Calculated properties

With DFT-PBE, we obtain for La2PbSiO6 in I4/m a V/N of 13.8 A^3/atom.
In the lab, MgO (Fm-3m) shows a volume of 9.28 Å³/atom (77 K, diffraction). With vdW-DF2, we obtain for MgO in P4/mmm a V/N of 15.9 A^3/atom.
With r2SCAN+rVV10, we obtain for ordered Sn0.5Ge0.5S in Cm a V/N of 22.7 A^3/atom.
Experimentally, unstrained LaAlO3 (Pm-3m) has a volume of 11.08 Å³/atom (diffraction). Calculations on cubic LaAlO3 in Pm-3m (-3% uniaxial deformation along [111]) with DFT (LDA) yield a V/N of 10.3 A^3/atom.
Calculations on ordered Mg0.2Zn0.8O in I-4m2 (-0.75% uniaxial deformation along [001]) with SevenNet-0 (machine-learned potential) yield a V/N of 12.4 A^3/atom.
Calculations on Mg2Ag3In3 in P-6m2 (-1.2% biaxial strain parallel to (0001)) with PET-OMat-S (machine-learned potential) yield a V/N of 20.8 A^3/atom.
With PET-OMat-S (machine-learned potential), we obtain for ordered Ta0.5Nb0.5C in P-6m2 (+1.2% biaxial strain parallel to (11-20)) a V/N of 11.9 A^3/atom.
Calculations on ordered Ga0.5Al0.5P in P-4m2 with GFN1-xTB (tight binding) yield a V/N of 21.9 A^3/atom.
With DFT-r2SCAN, we obtain for ordered NiGe0.5Si0.5 in Pmc21 (+3% biaxial strain parallel to (001)) a V/N of 13.0 A^3/atom.
With DFT-PBE, we obtain for Bi2TiAlO6 in P4/mmm a V/N of 11.8 A^3/atom.
With MACE-MPA-0 (machine-learned potential), we obtain for MnP2FeO6 in R3 (-0.5% biaxial strain in the (0001) plane) (remark: doubtful: it relaxed to a cell whose proportions differ from the given one's by over 8%) a V/N of 18.8 A^3/atom.
With DFT-PBEsol, we obtain for InCu7O4 in C2/m (-2% biaxial strain parallel to (001)) a V/N of 13.8 A^3/atom.
Calculations on Na2H2PCl in Amm2 with PBE+D3(BJ) yield a V/N of 17.5 A^3/atom.
In the lab, SnSe2 (P-3m1) shows a volume of 25.74 Å³/atom (diffraction). Calculations on 1T-SnSe2 in P-3m1 with SevenNet-0+D3(BJ) (machine-learned potential) yield a V/N of 24.9 A^3/atom.
Calculations on BaCaTi2O6 in Fm-3m with DFT-r2SCAN yield a V/N of 12.1 A^3/atom.
Experiment gives CuBiSCl2 (Cmcm) a volume of 21.81 Å³/atom (diffraction). Calculations on CuBiSCl2 in Cmcm with DFT-PBE yield a V/N of 22.7 A^3/atom.
With GFN1-xTB (tight binding), we obtain for In4PAs2Sb in Cm a V/N of 28.4 A^3/atom.
Calculations on ZrTaSi4 in F222 with DFT (LDA) yield a V/N of 14.9 A^3/atom.
With DFT (LDA), we obtain for SrLiSn in P63/mmc (+0.5% biaxial strain parallel to (0001)) a V/N of 26.3 A^3/atom.
Calculations on Al5GaSb6 in P31m with DFT-PBEsol yield a V/N of 29.2 A^3/atom.
With r2SCAN+D3(BJ), we obtain for SnSb2O4 in R-3m (at 2 GPa) a V/N of 15.2 A^3/atom.
When La2Ti2O7 (P21) is measured, the volume is 12.65 Å³/atom (diffraction). With PET-OMAD-S (machine-learned potential), we obtain for La2Ti2O7 pyrochlore a V/N of 12.8 A^3/atom.
Calculations on MgSe in P63mc with DFT-r2SCAN yield a V/N of 26.2 A^3/atom.
When FeSi2 (P4/mmm) is measured, the volume is 12.88 Å³/atom (diffraction). Calculations on tetragonal FeSi2 with PET-OMat-S (machine-learned potential) yield a V/N of 12.5 A^3/atom.